First-principles data

We ran BLYP on lithium peroxide (LiO) [P42/mmc, No. 131] and found that its cell volume per atom is 11.4 Å3/atom. In the lab, LiO (P63/mmc) shows a volume of 8.37 Å³/atom (diffraction).
We ran TM on indium bismuthide (InBi) [P4/nmm, No. 129] (remark: doubtful: it relaxed to a cell whose proportions differ from the given one's by over 8%) and found that its ΔHf is -0.03 eV/atom.
When AuLuGe [P63mc, No. 186] (-2% uniaxial strain along [1-100]) is calculated with PBEsol, the electronic DOS in a window of about ±0.2 eV centered on the Fermi energy is 0.197 states/eV per atom, the ħω_p (directional average) is 1.666 eV, the ρ × λ (directional average) is 84.58 10⁻¹⁶ Ω m², the strain-induced change in total energy is 2.906 meV/atom and the uniaxial stress (tension positive) is -2.442 GPa.
When pyrite-type tin dioxide (+2.25% shear strain between [110] and [001]) is calculated with HSE06, the theoretical minimum vertical band gap is 2.721 eV, the strain-induced change in total energy is 2.183 meV/atom and the shearing stress (τ) is 2.832 GPa. As measured, unstrained SnO2 (tetragonal, P42/mnm) has a band gap of 3.6 eV.